Q: What does r²SCAN give for Ba$_{2}$CoGa (space group R3m, no. 160)?
A: The density is 4.703 g cm⁻³, the mean nearest-neighbour (NN) spacing is 2.894 angstrom, the a-axis lattice constant is 4.290 angstrom, the unit cell dimension c is 26.80 angstrom and the avg. NN distance at the Co site (3 neighbors) is 2.477 angstrom.

Q: What does SevenNet-l3i5 (machine-learned potential) give for Co$_{3}$NiRh$_{2}$ (space group C2/m, no. 12) (ε_[001] = +1%, uniaxial) (remark: without LO-TO splitting)?
A: The highest Γ-point phonon frequency is 313 cm⁻¹.

Q: What does HSE06 give for CN (space group Pnnm, no. 58) (remark: without LO-TO splitting)?
A: The highest Γ-point phonon frequency is 1401 cm⁻¹.
As measured, CN (Pbca) has a highest zone-centre phonon of 2340 cm⁻¹ (20 K, Raman spectroscopy).

Task: estimate the r²SCAN result for GeK$_{2}$MgSe$_{4}$ (space group I$\bar{4}$2m, no. 121) ((110)-plane biaxial strain: +3.6%).
Answer: lowest Γ-point phonon frequency excluding acoustic modes (imaginary reported as negative) 71.68 cm⁻¹, mean high-frequency relative permittivity 4.571 and long-wavelength index of refraction (isotropic average) 2.138

Task: estimate the GGA-PBEsol result for SnGeSi6 (space group Pm).
Answer: lowest Γ-point phonon frequency excluding acoustic modes (imaginary reported as negative) 43.41 cm⁻¹

Task: estimate the HSE06 result for AgGa$_{3}$Sc$_{2}$ (space group Pmm2, no. 25) (pressure: 16 GPa).
Answer: calculated band-gap energy 0.00 eV

Q: What does AM05 give for AuHfPdPt (space group I$\bar{4}$m2, no. 119)?
A: The density of states within about 0.2 eV of the Fermi energy is 0.282 states/eV per atom and the mean Fermi speed is 6.685 10⁵ m/s.

Q: What does SevenNet-0 (machine-learned potential) give for Rb2NbO3F (space group I4mm)?
A: The lowest Γ-point phonon frequency excluding acoustic modes (imaginary reported as negative) is -113.5 cm⁻¹.

Q: What does PET-OMat-S (machine-learned potential) give for S$_{4}$SrW (space group I4$_{1}$/a, no. 88)?
A: The elastic constant C$_{44}$ is 10.85 GPa, the Poisson's ratio (Voigt–Reuss–Hill average) is 0.354, the v$_{L}$ (polycrystal) is 3.272 km s⁻¹, the polycrystalline transverse sound velocity is 1.554 km s⁻¹ and the Debye temperature from elastic constants is 173.9 K.

Q: What does HSE06 give for CuHg$_{2}$ScSe$_{4}$ (space group I$\bar{4}$, no. 82)?
A: The calculated band-gap energy is 1.59 eV.

Task: estimate the GGA-PBEsol result for Au$_{3}$RbS$_{2}$ (space group P$\bar{3}$m1, no. 164).
Answer: Debye temperature from elastic constants 99.05 K

Task: estimate the CAM-B3LYP result for BiIn$_{4}$Sb$_{3}$ (space group P$\bar{4}$3m, no. 215).
Answer: calculated band-gap energy 1.61 eV

Task: estimate the GGA-PBEsol result for CoCrLa$_{2}$O$_{6}$ (space group R$\bar{3}$, no. 148).
Answer: total magnetic moment per atom 0.30 μB per atom

Task: estimate the HSE06 result for Pt$_{5}$Rh (space group Cmmm, no. 65) ((010)-plane biaxial strain: +3%) (remark: without LO-TO splitting).
Answer: highest Γ-point phonon frequency 193 cm⁻¹

Task: estimate the PET-OMat-S (machine-learned potential) result for Ge5C3 (space group Cm).
Answer: shear modulus (VRH average) 65.17 GPa, VRH Young's modulus 162.3 GPa, Poisson's ratio (Voigt–Reuss–Hill average) 0.245, v$_{L}$ (polycrystal) 5.882 km s⁻¹, polycrystalline transverse sound velocity 3.417 km s⁻¹ and Debye temperature from elastic constants 459.3 K

Q: What does rVV10 give for NbPt2S2Se4 (space group P3m1)?
A: The bulk modulus B$_{0}$ is 46 GPa.

Q: What does HSE06+BSE give for Mg$_{2}$S$_{3}$Sr (space group P$\bar{3}$m1, no. 164) (keeping the CaMg$_{2}$S$_{3}$ lattice)?
A: The refractive index n at 589 nm with electron-hole interaction is 2.481.

Q: What does MACE-MPA-0 (machine-learned potential) give for BiGeTe$_{2}$ (space group R$\bar{3}$m, no. 166)?
A: The mean atomic volume is 30.5 Å^3/atom.

Q: What does r²SCAN give for MoNiSn (space group P63/mmc) (on the lattice of NbNiSn)?
A: The density of states within about 0.2 eV of the Fermi energy is 0.561 states/eV per atom, the spin polarisation in the vicinity of the Fermi level is 5.17 %, the largest local spin magnetic moment μ$_{spin}$ is 1.096 μ_B, the Drude plasma energy ħω_p averaged over directions is 3.376 eV, the basal-plane Drude plasma energy ħω_p is 3.234 eV and the unscreened plasma frequency along c is 3.644 eV.

Task: estimate the LDA result for AsCo$_{5}$ (space group Cmmm, no. 65).
Answer: calculated band-gap energy 0.00 eV

Q: What does GGA-PBEsol give for Pd (space group Fm-3m)?
A: The mean atomic volume is 14.6 Å^3/atom.
Experimentally, it has a volume of 14.75 Å³/atom (diffraction).

Task: estimate the HISS result for BaCd$_{3}$O$_{4}$ (space group Cmmm, no. 65).
Answer: maximum phonon frequency at Γ (simulation cell) 585.2 cm⁻¹

Q: What does PBEsol+DMFT give for AlNb (space group P4/nmm, no. 129)?
A: The calculated band-gap energy is 0.00 eV.

Q: What does GGA-PBEsol give for NaLiRb2S2 (space group C2)?
A: The mean atomic volume is 28.9 Å^3/atom.

Q: What does r2SCAN+D3(BJ)-ATM give for CaAl2Ge2O8 (space group P-3)?
A: The low-frequency dielectric constant is 6.9.

Task: estimate the rev-vdW-DF2 result for S$_{2}$Sb$_{2}$Te (space group R$\bar{3}$m, no. 166) (remark: doubtful).
Answer: harmonic mean of the directional hole effective masses 0.437 m_0

Q: What does GGA-PBEsol give for CdSnAs2 (space group P-4m2)?
A: The elastic constant C$_{44}$ is 30.70 GPa, the Poisson's ratio (Voigt–Reuss–Hill average) is 0.320, the v$_{L}$ (polycrystal) is 3.881 km s⁻¹, the polycrystalline transverse sound velocity is 1.999 km s⁻¹ and the Debye temperature from elastic constants is 219.3 K.
As measured, CdSnAs2 (I-42d) has a transverse speed of sound of 2.06 km/s and a Debye temperature of 234.4 K (T to 0 K).

Q: What does HSE12 give for RhSeY (space group F$\bar{4}$3m, no. 216)?
A: The calculated minimum vertical band gap is 0.265 eV.

Task: estimate the r²SCAN result for AlCdInO$_{4}$ (space group Imma, no. 74) (remark: doubtful).
Answer: harmonic mean of the directional hole effective masses 1.442 m_0

Task: estimate the GGA-PBEsol result for HgPtTi (space group P4/nmm, no. 129) (+2.4% [100]/[001] shear strain) (remark: without LO-TO splitting).
Answer: highest Γ-point phonon frequency 264 cm⁻¹

Q: What does rMS-RPBEl give for Hf2TaNbC4 (space group I4/mmm)?
A: The density of states within about 0.2 eV of the Fermi energy is 0.284 states/eV per atom.

Task: estimate the rVV10 result for Pt$_{2}$SSe$_{2}$Te (space group P3m1, no. 156).
Answer: E$_{form}$ -0.34 eV/atom